Calculated properties

* InGaPAs in Pmm2, no. 25, As_P^0 center, 32-atom supercell, elemental reference states: MACE-MPA-0 (machine-learned potential) energy of formation 0.04 eV
* SnSiO4 in C2221: r²SCAN+D3(BJ) atomic volume 15.1 Å³/atom
* SnGe in P63mc, (10-10) surface, 7.5 Å film, hydrogen-capped: PBE+D3 surface energy referenced to the bulk and molecular H2 0.464 J m⁻²
* phenacite-type Ge3N4, Bi_Ge center, 1/12 substitution: PBEsol (remark: doubtful) net spin magnetization integrated over the cell 0.333 μ_B, largest single-site spin moment (m_max) 0.060 μ_B
* ordered ThSe0.5S2.5 in Pm, no. 6, isolated sheet, 1-layer: rVV10 (remark: doubtful) electron affinity χ 4.76 eV
* ordered MoS1.5Se0.5 in P3m1, no. 156, S_i^0 center, calculated in a cell of 24 atoms: LAK calculated widest gap in the density of states around EF 0.448 eV, calculated occupied-unoccupied gap 0.448 eV [experimental value: MoS1.5Se0.5 (alloy, P63/mmc): optical gap 1.79 eV (1 layer, photoluminescence)]
* NbSnSe2Te2 in P2/m, no. 10, isolated sheet, 1-layer: rev-vdW-DF2 energy of cleavage 0.36 J m⁻²
* HfWSn2Si4O16 in P-4m2, no. 115: PBEsol electronic density of states near the Fermi level (within about 0.4 eV) 0.211 states/eV per atom, mixing enthalpy with respect to I-4m2 HfSnSi2O8 and I-4m2 WSnSi2O8 3.837 meV per atom
* Bh CoPt: PET-OMat-S (machine-learned potential) formation energy -0.03 eV atom⁻¹ [experimental value: CoPt (P4/mmm): formation enthalpy -0.13 eV/atom (thermochemical compilation)]
* Ba2Mg (101) surface in I4/mcm, no. 140, 11.2 Å slab: MACE-MPA-0 (machine-learned potential) specific surface energy 0.26 J m⁻²
* Sn5Si9 in Cm, no. 8, B_Si center (site 4 of 9), 1/27 substitution: r2SCAN electronic density of states near the Fermi level (within about 0.4 eV) 0.078 states/eV per atom
* HfZr2N3 in P-3m1, no. 164: PET-MAD-S 1.6 (machine-learned potential) Hill-averaged shear modulus GH 131.3 GPa, E_VRH 326.6 GPa, c11 377.0 GPa, c12 111.3 GPa, c13 148.0 GPa, c33 338.7 GPa
* Nb2W2S3Se5 in P3m1, no. 156, V_Nb^0 center (next to 6 Se), calculated in a cell of 36 atoms: PBE+D3(BJ) average outward relaxation of the first-neighbor shell around the defect -0.093 Å, largest displacement magnitude among host-lattice atoms 0.115 Å
* PtNiSi2 (010) surface in Pmc2_1, no. 26, 17.6 Å slab: PBEsol (remark: doubtful: it includes the strain energy of another functional's geometry) specific surface energy 2.32 J m⁻²
* Ga2TeSe in P-6m2, neutral Se vacancy, 32-atom cell, from the pure elements: PBE+D3(BJ) energy of formation 3.12 eV
* ordered Sn0.375Si0.125Ge0.5 in P-43m, no. 215, Sb_Sn center, 1/12 substitution: PBE+D3(BJ) (remark: doubtful: it includes the strain energy of another functional's geometry) substitution energy E_sub 0.61 eV